Task: estimate the LDA result for the (100) facet of ordered Zr0.5Ti0.5Si in Pmn21 (5.6 Å film).
Answer: work function 4.11 eV

Q: What does PBE give for the (110) facet of C1 O1 Zr2 in P4/mmm (9.2 Å film)?
A: The work function is 2.68 eV.

Task: estimate the PBEsol result for the (110) facet of Al1 Ru2 Ti1 in P4/mmm (4.3 Å film).
Answer: work function 4.65 eV

Q: What does r²SCAN give for the (10-10) facet of C3 Nb1 Ta2 in P-3m1 (11.0 Å film)?
A: The work function is 4.22 eV.

Q: What does PBE give for Bi substituting for S (next to 3 Rh) in a sheet of SbRhS4 (12.5% Bi) (remark: doubtful)?
A: The work function is 5.24 eV.

Q: What does WC give for the (010) surface of Nb4As3P in Cm (6.8 Å film)?
A: The work function is 4.14 eV.

Q: What does PBE give for the (111) facet of bcc In (6.4 Å film)?
A: The work function is 3.92 eV.
Experimentally, In (I4/mmm) has a work function of 4.12 eV.

Task: estimate the PBE result for the (100) facet of Ni1 Pt1 Si2 in Pmn21 (5.2 Å film).
Answer: work function 4.67 eV

Q: What does PBE give for the (100) surface of CuSe2 in Pnnm (7.5 Å film)?
A: The work function is 4.95 eV.

Q: What does r²SCAN give for the (110) facet of Heusler VMn2Al (8.1 Å film) (remark: doubtful)?
A: The work function is 4.46 eV.

Task: estimate the r²SCAN result for the (111) surface of Al in Fm-3m (7.0 Å film).
Answer: work function 3.92 eV
In the lab, it shows a work function of 4.25 eV (single crystal, (111) face, clean surface).

Task: estimate the PBEsol result for the (11-20) facet of Ga2 Y1 in P6/mmm (4.2 Å film).
Answer: work function 3.89 eV

Task: estimate the PBE result for the (11-20) facet of C1 Si1 in R-3m (13.9 Å film).
Answer: work function 4.81 eV
As measured, C1 Si1 (phase not stated) has a work function of 3.5 eV (thermionic emission).

Q: What does PBEsol give for a sheet of ZrSnSe4 (remark: doubtful)?
A: The work function is 5.82 eV.

Q: What does PBEsol give for the (110) facet of As1 Ta1 in I41md (6.1 Å film)?
A: The work function is 4.16 eV.

Task: estimate the PBEsol result for the (001) facet of Ag1 Cu1 Sn1 in I4/mmm (19.9 Å film).
Answer: work function 4.57 eV